Computed values

formula	symmetry	system	method	cell volume per atom [Å³ per atom]	experimental value
WC-type NbN	No. 187	-	GGA-PBE	10.9	volume = 10.44 Å³/atom (diffraction)
rock salt SrSe	No. 225	+1.5% biaxial strain in the (001) plane	WC	30.5	unstrained SrSe (Fm-3m): volume = 30.23 Å³/atom (diffraction)
β-AlCo	-	-	r2SCAN meta-GGA	11.3	-
AlGaN2	No. 123	at 5 GPa	GGA-PBEsol	8.7	-
hcp Hf	-	-	GGA-PBE	22.4	volume = 22.38 Å³/atom (diffraction)
CsCl-type LiAg	Pm-3m	-	GGA-PBEsol	15.0	volume = 15.90 Å³/atom (diffraction)
niccolite (NiAs)	-	+2% biaxial strain in the (11-20) plane	PET-OMat-S (machine-learned potential)	14.6	unstrained NiAs (P63/mmc): volume = 14.07 Å³/atom (diffraction)
body-centered cubic K	-	-	r2SCAN meta-GGA	76.5	volume = 75.62 Å³/atom (diffraction)
half-Heusler VCoSn	F-43m	-	GGA-PBEsol	15.7	-
antifluorite Rb2Se	-	-	GGA-PBEsol	42.0	volume = 42.97 Å³/atom (diffraction)
MgGeN2	No. 160	+2.4% biaxial strain in the (0001) plane	GGA-PBE	12.9	-
AlScN2	No. 129	-	GGA-PBEsol	9.9	-
AlRuTa2	No. 139	-	BLYP	16.9	-
AlRu2Ti3	No. 123	-	r2SCAN meta-GGA	14.9	-
tetragonal PdF2	-	-	GGA-PBE	14.2	volume = 13.64 Å³/atom (diffraction)
CdZn2SSe2	I-4m2	-	PET-OMat-S (machine-learned potential)	24.3	-
alpha-Ga	-	-	GGA-PBE	20.5	volume = 19.59 Å³/atom (diffraction)
CdSrSi	No. 187	-	PET-MAD-S 1.6 (machine-learned potential)	26.8	-
WC-type TaN	-	at 3 GPa	GGA-PBEsol	10.5	TaN (P-6m2) at ambient pressure: volume = 10.78 Å³/atom (diffraction)
4H-C	-	-	GFN1-xTB (tight binding)	5.6	C (Fd-3m): volume = 5.67 Å³/atom (303 K, diffraction)
β-Li3N	No. 194	+1.5% uniaxial strain along [1-100]	WC	8.9	unstrained Li3N (P6/mmm): volume = 11.36 Å³/atom (diffraction)
GaScN2	No. 115	-	PW91+SOC	13.2	-
antifluorite Na2O	-	-	r2SCAN meta-GGA	14.0	volume = 14.25 Å³/atom (diffraction)
BaAlSi	P-6m2	-	PBE+D3(BJ)	27.0	-